crystal	symmetry	system	observed	functional	remark	result
Pb5Zn3Se4Te4	Cm	-	-	DFT-LDA	-	electron band mass 0.46 m_0
BiSbS3	C2/m	-	-	GW (G0W0 from HSE06)	-	calculated E_g (direct) 1.850 eV
SnHf2	P6_3/mmc	-	-	DFT-LDA	-	frequency of the lowest Γ-point optical mode (negative values denote imaginary frequencies) 53.58 cm^-1
HfO2	Pmn2_1	+3.38% shear strain between [100] and [010]	-	MVS	doubtful	directional harmonic mean hole mass ⟨1/m_h*⟩⁻¹ 3.020 m_0
palmierite-type V2Ba3O8	-	+2% biaxial strain in the (0001) plane, other dimensions held	unstrained V2Ba3O8 (R-3m): optical gap 3.57 eV (powder, diffuse reflectance edge)	GLLB-SC	-	calculated E_g (direct) 6.005 eV
Al2CdZr	P4/mmm	on the lattice of ZrGaAl2	-	DFT-LDA	-	near-Fermi-level density of states (DOS, window half-width ≈ 0.2 eV) 0.245 states/eV per atom; average v_F 8.162 10⁵ m/s
TaInCd2O6	R3	-	-	PET-OMat-S (machine-learned potential)	without LO-TO splitting	highest-frequency Γ mode without LO–TO splitting 736 cm^-1
rock-salt ZrS	-	-	-	DFT (r2SCAN)	-	bulk modulus B 141 GPa
ThNF	R-3m	-	-	r2SCAN+D3(BJ)	-	volume per atom 15.6 Å³ per atom
Ni2Si	Fm-3m	on the lattice of Pd2Si	-	DFT (PBEsol)	without LO-TO splitting	highest-frequency Γ mode without LO–TO splitting 261 cm^-1
LuMg2SbO6	R3	-	-	SevenNet-0 (machine-learned potential)	-	volume per atom 11.8 Å³ per atom
V4CoNi4	I4/mmm	-	-	DFT (PBEsol)	-	volume per atom 11.3 Å³ per atom
YSn2	I41/amd	-	-	DFT (r2SCAN)	-	volume per atom 28.6 Å³ per atom
VWMoPd	P4mm	P4mm order with 43% unlike pairs	-	HISS	doubtful: it includes the strain energy of another functional's geometry	energy difference ΔE with respect to the I4mm ordered configuration -47.65 meV per atom
Zn4CuIr3La2	P-4m2	-	-	DFT (r2SCAN)	-	density 10.65 g/cc; average nearest-neighbor distance ⟨d_NN⟩ 2.635 angstrom; unit cell dimension a 4.072 angstrom; unit cell dimension c 11.09 angstrom; d_avg (Zn site to first-shell neighbours) 2.533 angstrom
TiV4W	F-43m	-	-	RPA@r2SCAN	doubtful: it includes the strain energy of another functional's geometry	enthalpy of formation 0.02 eV per atom
GaRhCr3V3	R3	-	-	DFT (r2SCAN)	doubtful: a missing or small moment may come from starting with too little spin, or none	near-Fermi-level density of states (DOS, window half-width ≈ 0.2 eV) 1.387 states/eV per atom
HfLaNO2	Pmma	-	-	DFT (r2SCAN)	-	electron band mass 0.56 m_0
Ti2CoSe4	C2/m	-	-	DFT (r2SCAN)	-	calculated band gap 0.00 eV
TiHf3S4Se4	P-3m1	+0.5% biaxial strain in the (0001) plane	-	r2SCAN+D3(BJ)	-	volume per atom 23.0 Å³ per atom
Hg4Mg3Se7	R3m	R3m order with 14% unlike pairs	-	hybrid DFT (HSE06)	-	enthalpy of formation -0.78 eV per atom
CCl2F3I	Cmce	+1.2% uniaxial strain along [001]	-	r2SCAN+D3(BJ)	doubtful	electron band mass 3.18 m_0
Cu3SrGe4O12	Im-3	-	-	DFT (PBEsol)	without LO-TO splitting	highest-frequency Γ mode without LO–TO splitting 665 cm^-1
TiNb4	C2/m	-1.6% uniaxial strain along [100]	-	DFT (r2SCAN)	-	volume per atom 17.7 Å³ per atom
PtZr4Si4	C2/m	-	-	PET-OMat-S (machine-learned potential)	without LO-TO splitting	highest-frequency Γ mode without LO–TO splitting 413 cm^-1
RuW	Pm-3m	on the lattice of TiRu	-	DFT (PBEsol)	-	near-Fermi-level density of states (DOS, window half-width ≈ 0.2 eV) 1.768 states/eV per atom; average v_F 3.680 10⁵ m/s; spin polarization near the Fermi level 11.04 %; elastic tensor component C11 33.94 GPa; elastic tensor component C12 565.3 GPa; elastic tensor component C44 119.7 GPa
Fe2TiSr3O9	P4/mmm	-0.8% uniaxial strain along [110]	-	PET-OMat-S (machine-learned potential)	-	volume per atom 12.0 Å³ per atom
C4Cl4S3	P-1	-	-	B3PW91	-	calculated E_g (direct) 3.655 eV
Hf6CSb	R-3	-	-	HISS	-	near-Fermi-level density of states (DOS, window half-width ≈ 0.2 eV) 0.283 states/eV per atom
SnTaHfTe6	P3m1	+3% uniaxial strain along [1-100], other dimensions held	-	r2SCAN+D3(BJ)	-	average nearest-neighbor distance ⟨d_NN⟩ 2.877 angstrom; min. Te–1NN distance 2.841 angstrom; longest Te bond length in the first coordination shell 2.934 angstrom
C6H8O4	P-1	-	-	MN12-SX	-	calculated E_g (direct) 4.870 eV
ScLiTe2	Pnnm	-	-	r2SCAN+D3(BJ)	-	volume per atom 25.1 Å³ per atom